At the TASK level, the (100) facet of ordered In0.8Al0.2N [I-4m2] (slab thickness = 6.9 Å) (remark: doubtful: the cells may differ in a second way, such as a distortion that only some of them made, so their differences needn't come from the stated change) shows a calculated E_gap of 1.32 eV.

According to r²SCAN+D3(BJ), a Pt_Te center in hexagonal gallium monotelluride [P6_3/mmc] (1/16 substitution) has an a of 4.039 Å, a cell parameter along the c axis of 16.68 Å, an average distance from the dopant site to its 3 nearest neighbors of 2.447 Å and a change in cell volume per atom of -3.312 %.

At the PBEsol level, ordered Ta0.5Nb0.5Co2Al [P4/mmm] shows a DOS near E_F (about ±0.4 eV) of 0.532 states/eV per atom, a spin polarisation in the vicinity of the Fermi level of 6.26 %, a highest spin moment of any atom of 0.989 μ_B, a magnetocrystalline anisotropy energy (positive for an easy axis) of 0.017 meV per atom, a MAE per unit volume (positive for easy-axis anisotropy) of 0.211 MJ/m³ and an atomic orbital magnetic moment (most magnetic element) of 0.044 μ_B.

According to PET-MAD-S 1.6 (machine-learned potential), HfV4W4 [Imm2] has an E_form of -0.06 eV/atom.

According to HSE06, WMoC [P-3m1] has a DOS near E_F (about ±0.4 eV) of 0.396 states/eV per atom.

In experiments on undoped CuInTe2 (I-42d), the band gap is 0.95 eV. According to HSE06, a neutral Cu-on-Te antisite (next to 3 Cu and 1 In) in CuInTe2 [Pmn21] (32-atom cell) has a calculated widest gap in the density of states around E_F of 0.491 eV and a calculated HOMO-LUMO energy gap ΔE_HL of 0.000 eV.

At the r²SCAN+SOC level, a neutral Au vacancy in TiAuAl2 [P4/mmm] (32-atom cell, from the pure elements) shows a defect formation enthalpy ΔH_f of 2.76 eV.

At the r²SCAN+rVV10 level, a neutral Cd-on-Zn antisite (site 1 of 4) in Cd3Zn4O7 [Cm] (28-atom cell, from the pure elements) shows a defect formation enthalpy ΔH_f of 1.09 eV.